{"formula": "Ba2SrPbPt2O6", "sg": "Cm, #8", "xc": "DFT-HSE06", "lattice parameter a [Å]": 13.66, "lattice constant b [Å]": 4.005, "c [Å]": 7.551, "ρ_calc [g/cc]": 8.834, "⟨dNN⟩ [Å]": 2.200, "conventional unit-cell parameter β [degrees]": 106.1}
{"formula": "M-type YTaO4", "xc": "DFT-HSE06", "lattice parameter a [Å]": 6.966, "lattice constant b [Å]": 10.96, "c [Å]": 5.048, "ρ_calc [g/cc]": 7.564, "⟨dNN⟩ [Å]": 1.957, "conventional unit-cell parameter β [degrees]": 130.5, "expt.": "b = 10.922 Å (powder X-ray diffraction, on the paper's own axes); YTaO4 (phase not stated): density = 7.5 g/cm³ (Nb-activated phosphor)"}
{"formula": "ordered In0.2Al0.8P0.6As0.4", "sg": "R3m, #160", "case": "at 1.5 GPa", "xc": "DFT-r2SCAN", "lattice parameter a [Å]": 3.965, "c [Å]": 48.59, "ρ_calc [g/cc]": 3.504, "⟨dNN⟩ [Å]": 2.388}
{"formula": "InS", "sg": "R-3m, #166", "xc": "r2SCAN+D3(BJ)", "lattice parameter a [Å]": 3.876, "c [Å]": 24.44, "ρ_calc [g/cc]": 4.603, "⟨dNN⟩ [Å]": 2.522, "shortest In–X distance (X any atom) [Å]": 2.522, "expt.": "InS (orthorhombic, Pnnm): density = 5.2 g/cm³ (298 K)"}
{"formula": "Li2CdGeSe2Te2", "sg": "C2, #5", "xc": "DFT-r2SCAN", "lattice parameter a [Å]": 13.42, "lattice constant b [Å]": 6.050, "c [Å]": 6.022, "ρ_calc [g/cc]": 4.596, "⟨dNN⟩ [Å]": 2.508, "conventional unit-cell parameter β [degrees]": 115.2}
{"formula": "Mg2Ir3Zn3", "sg": "Amm2, #38", "xc": "DFT-r2SCAN", "lattice parameter a [Å]": 2.866, "lattice constant b [Å]": 11.84, "c [Å]": 7.007, "ρ_calc [g/cc]": 11.47, "⟨dNN⟩ [Å]": 2.606}
{"formula": "Na2HgCl4", "sg": "Cmmm", "xc": "DFT-r2SCAN", "lattice parameter a [Å]": 7.952, "lattice constant b [Å]": 11.25, "c [Å]": 3.957, "ρ_calc [g/cc]": 3.644, "⟨dNN⟩ [Å]": 2.723}
{"formula": "ordered MgSe0.4Te0.6", "sg": "I-4m2, #119", "case": "+0.8% uniaxial strain along [001]", "xc": "DFT-r2SCAN", "lattice parameter a [Å]": 4.429, "c [Å]": 31.22, "ρ_calc [g/cc]": 3.590, "⟨dNN⟩ [Å]": 2.695, "smallest first-neighbour distance of selenium [Å]": 2.607, "d_max from Se to its first coordination shell [Å]": 2.615}